{"compound": "PdZn4", "space_group": "No. 71", "method": "BEEF-vdW", "volume per atom [A^3/atom]": 15.2}
{"compound": "BaMgAg2Nb2O8", "space_group": "No. 147", "method": "DFT-r2SCAN", "volume per atom [A^3/atom]": 14.6}
{"compound": "Cd4Pd2GaAl", "space_group": "P-6m2", "method": "DFT-PBEsol", "volume per atom [A^3/atom]": 18.1}
{"compound": "Mo2CrTiN4", "space_group": "No. 164", "method": "HSE12s", "volume per atom [A^3/atom]": 9.3}
{"compound": "Zn2Sb2O7", "space_group": "No. 12", "system": "uniaxially strained by +2.4% along [001]", "method": "DFT-r2SCAN", "volume per atom [A^3/atom]": 14.4}
{"compound": "cristobalite-like GeSe2", "space_group": "No. 122", "method": "DFT-r2SCAN", "volume per atom [A^3/atom]": 28.2}
{"compound": "ordered Mg0.4Cd0.4Zn0.2Se", "space_group": "No. 44", "method": "r2SCAN-L", "volume per atom [A^3/atom]": 26.6}
{"compound": "1T-SiTe2", "space_group": "No. 164", "system": "uniaxially strained by -3% along [11-20]", "method": "rVV10", "volume per atom [A^3/atom]": 28.5}
{"compound": "1T-TaS2", "space_group": "P-3m1", "measured": "TaS2 (Fmm2): volume = 35.06 Å³/atom (diffraction)", "method": "r2SCAN+rVV10", "volume per atom [A^3/atom]": 19.4}
{"compound": "PtAg3", "space_group": "No. 221", "method": "DFT-PBEsol", "volume per atom [A^3/atom]": 16.1}
{"compound": "Ag15P4S16Cl3", "space_group": "No. 220", "system": "biaxially strained by -3% in the (110) plane", "measured": "unstrained Ag15P4S16Cl3 (I-43d): volume = 21.49 Å³/atom (diffraction)", "method": "PET-OMAD-S (machine-learned potential)", "remark": "doubtful: the cells may differ in a second way, such as a distortion that only some of them made, so their differences needn't come from the stated change", "volume per atom [A^3/atom]": 20.3}
{"compound": "Ti2VMoTe8", "space_group": "No. 25", "method": "rev-vdW-DF2", "volume per atom [A^3/atom]": 26.1}
{"compound": "MgTiAu4", "space_group": "No. 65", "method": "HSE12", "volume per atom [A^3/atom]": 16.9}
{"compound": "TaW2S2Se4", "space_group": "No. 156", "system": "pressurized to 1 GPa", "method": "rVV10", "volume per atom [A^3/atom]": 20.9}
{"compound": "Pt5Au", "space_group": "Cmmm", "method": "MACE-MPA-0 (machine-learned potential)", "volume per atom [A^3/atom]": 16.0}
{"compound": "Pb4H6Cl10Si4", "space_group": "No. 2", "system": "uniaxially strained by -1.2% along [100]", "method": "r2SCAN+D3(BJ)", "volume per atom [A^3/atom]": 25.4}